Computed values

HfGeO4 (I41/amd), temperature: 300
functional: r2SCAN
LTC in the direction of easiest heat flow at 300 K from the phonon Boltzmann equation at the r2SCAN level: 14.38 W m⁻¹ K⁻¹
average lattice thermal conductivity κ_L at 300 K without isotope scattering (Boltzmann transport equation, r2SCAN): 13.07 W m⁻¹ K⁻¹
r2SCAN BTE 4ph share of heat-carrying phonon scattering at T = 300 K: 3.9 %
thermal-conductivity-weighted median phonon mean free path at 300 K from r2SCAN BTE calculations: 49.7 nm
κ_lat along the a axis at 300 K from the phonon Boltzmann equation in r2SCAN: 12.28 W m⁻¹ K⁻¹
b-axis κ_l at T = 300 K obtained by solving the BTE with the r²SCAN functional: 12.28 W m⁻¹ K⁻¹

tetragonal IrSc2O6 (P42/mnm)
functional: r2SCAN
mass density: 5.98 g/cc
decomposition energy ΔE_d (compound minus competing phases): 47 meV/atom
energy of cohesion: 6.00 eV atom⁻¹

monoclinic VIrO4 (C2/m), temperature: 300, grain: 50
functional: r2SCAN+U
r2SCAN+U Boltzmann-transport lattice thermal conductivity κ_l along the highest-κ direction at 300 K: 16.25 W m⁻¹ K⁻¹
average κ_L at 300 K without isotope scattering (r2SCAN+U, phonon BTE): 12.84 W m⁻¹ K⁻¹
4-phonon to total scattering rate ratio τ_4ph⁻¹/τ_tot⁻¹ for heat-carrying modes (phonon BTE, r2SCAN+U, 300 K): 11.3 %
phonon mean free path at 50% cumulative lattice thermal conductivity at 300 K (BTE, r2SCAN+U): 122.1 nm
r2SCAN+U phonon thermal conductivity in the a direction at 300 K from Boltzmann transport theory: 13.76 W m⁻¹ K⁻¹
r2SCAN+U phonon thermal conductivity in the b direction at 300 K from the Boltzmann transport equation: 11.88 W m⁻¹ K⁻¹

rhombohedral CaSb2Te4 (R-3m), (0001) face
functional: r2SCAN+rVV10
ionization potential: 5.32 eV

MnFeRu2Ga2 (P-3m1)
functional: r2SCAN
computed bandgap: 0.00 eV

rhombohedral BeB2N2 (R-3m)
functional: r2SCAN
net magnetization: 0.00 μ_B/atom

orthorhombic BiSrRb (Pnma)
functional: r2SCAN
atomic volume: 44.2 Å³ per atom

pyrochlore yttrium digermanate, temperature: 300, mass of: Y, mass: 45.0
functional: Boltzmann equation in r2SCAN, with Y's mass set to 45
relative coherence contribution to the lattice thermal conductivity at 300 K (BTE, r2SCAN, one element's mass changed): 9.49 %
r2SCAN BTE 4ph share of heat-carrying phonon scattering at T = 300 K with mass substitution on one element: 3.4 %
phonon mean free path at 50% cumulative lattice thermal conductivity at 300 K (BTE, r2SCAN, one element's mass changed): 43.7 nm
BTE-calculated LTC along the a axis at 300 K using r2SCAN with one element assigned a different mass: 8.05 W m⁻¹ K⁻¹
phonon thermal conductivity along the b axis at T = 300 K from r²SCAN Boltzmann transport calculations with the mass of one atomic species modified: 8.05 W m⁻¹ K⁻¹
r²SCAN Boltzmann transport lattice thermal conductivity κ_lat along c at 300 K with an artificial mass for one element: 8.05 W m⁻¹ K⁻¹

rhombohedral ordered MgSe0.75S0.25 (R3m)
functional: HSE06, on the structure from r2SCAN+rVV10, of the electrons alone, at long wavelengths
refractive index n (HSE06): 2.386
Δn (HSE06): 0.005

Mg3Al8Si3P14 (Pm)
functional: PBEsol
shear modulus G: 39 GPa
Young modulus: 101 GPa

InTe (P63/mmc)
functional: r2SCAN
formation energy from the elements: -0.48 eV atom⁻¹
expt.: InTe (I4/mcm): formation enthalpy -17.2 kcal/mol (298 K)

tetragonal NbZr4N2 (I4/mmm), spin-orbit: if heavy
functional: isotropic Eliashberg theory in r2SCAN
T_c (iso. Eliashberg, r2SCAN, incl. any SOC correction): 11.4 K

cubic SnS (stannous sulfide) (P213)
functional: HSE06
computed bandgap: 2.05 eV
expt.: SnS (orthorhombic (GeS-type, Pnma)): band gap 1.16 eV (single crystal, 20 K, x-polarised optical absorption)

tetragonal ordered BeSe0.5S0.5 (P-4m2)
functional: r2SCAN+rVV10
mass density: 3.42 g/cc
decomposition energy ΔE_d (compound minus competing phases): 15 meV/atom
energy of cohesion: 4.46 eV atom⁻¹

trigonal Al3BiLa2O9 (P-3c1)
functional: BEEF-vdW
atomic volume: 11.2 Å³ per atom

rhombohedral Cu4MgAs2 (R-3m)
functional: r2SCAN
degree of current spin polarization (negative when minority-spin dominated): 0.00 %
lowest Drude plasma frequency in any crystal direction: 3.68 eV
plasma frequency maximized over polarization directions: 3.97 eV
resistivity × mean free path (ρλ): 23.6 10⁻¹⁶ Ω m²
(ρλ)_min (best transport axis): 22.6 10⁻¹⁶ Ω m²
highest ρλ among the transport axes: 26.1 10⁻¹⁶ Ω m²